First-principles data

Zn3Sb2Se6 (I-43m) | r²SCAN | shear modulus 14 GPa | modulus of elasticity in tension 35 GPa
monoclinic hafnium oxide (P21/c) | r²SCAN | cell volume per atom 11.5 A^3/atom [experiment: volume = 11.53 Å³/atom (diffraction)]
Sn3GeTe4 (R3m) | r2SCAN+rVV10 with the gap of HSE06, with independent particles | imaginary part of the film's refractive index at 193 nm 1.90 | optical constant n of the film at a wavelength of 193 nm 1.06
Mg2GeO4 (magnesium orthogermanate) (Fd-3m), temperature: 300 | Boltzmann equation in PET-MAD, on a structure that the potential relaxed and DFT didn't | proportion of lattice thermal conductivity due to interband phonon tunnelling at 300 K (Boltzmann transport, machine-learned interatomic potential) 2.24 % | proportion of heat-carrying phonon scattering due to 4-phonon interactions at 300 K (Peierls-Boltzmann equation, machine-learning force field) 2.0 % | phonon MFP at 50% of cumulative κ_L at 300 K from the Boltzmann transport equation with an MLIP 91.4 nm | 300 K lattice thermal conductivity (LTC) along a from the Peierls–Boltzmann equation using a machine-learned potential 32.22 W/m-K | b-axis lattice thermal conductivity at 300 K (machine-learned interatomic potential, phonon BTE) 32.22 W/m-K | lattice contribution to the c-axis thermal conductivity at 300 K from Boltzmann transport theory with a machine learning potential (MLP) 32.22 W/m-K
Cr7Cs6Te10 (Amm2), temperature: 300 | r²SCAN (remark: without scattering by spins) | max. principal κ_L (300 K, BTE, r2SCAN) 0.49 W/m-K | Tr(κ_L)/3 of the isotopically pure material at 300 K (BTE, r2SCAN functional) 0.40 W/m-K | aa component of the lattice thermal conductivity tensor at 300 K (BTE with r2SCAN force constants) 0.44 W/m-K | BTE-calculated b-direction phonon thermal conductivity κ_ph at 300 K in r2SCAN 0.25 W/m-K | κ_L,c(300 K) from DFT (r2SCAN) + phonon BTE 0.49 W/m-K
Bi2SrO4 (C2/c) | HSE06+D3 | heat of formation -1.74 eV per atom
Pd6PH3 (Pmma) | r²SCAN | calculated electronic band gap 0.00 eV
Pt3NiP8 (R-3) | r²SCAN | net spin moment 0.00 μB per atom
LaBa4O5 (I4) | r²SCAN | heat of formation -2.83 eV per atom
PbSe (lead selenide) (Cmcm) | rev-vdW-DF2 | cell volume per atom 28.8 A^3/atom [experiment: PbSe (Fm-3m): volume = 28.71 Å³/atom (diffraction)]
Nb2Ta4Ba5CsO18 (Pmmm) | r²SCAN | cell volume per atom 13.8 A^3/atom
Pt2Li (R-3m) | rev-vdW-DF2 | crystal density 15.22 g/cm3 | energy above the lowest-energy combination of other phases 141 meV atom⁻¹ | D(E_F) 0.64 per eV per atom
Sr2ZnF2 (I4/mmm), (103) surface | r²SCAN | surface energy σ 0.48 J/m^2
GaIn3O6 (R3), carriers: electrons | a model fitted to full electron-phonon transport (PBEsol, on bands fitted to HSE06's) | optimized power factor S²σ for electron doping (directional mean, model calibrated on full matrix elements) 4.8 μW/(cm K²)
W29Si40Bi8As2 (P4/mmm) | r²SCAN | heat of formation -0.22 eV per atom
NaPdAl4As2 (R-3m) | r²SCAN | K_0 59 GPa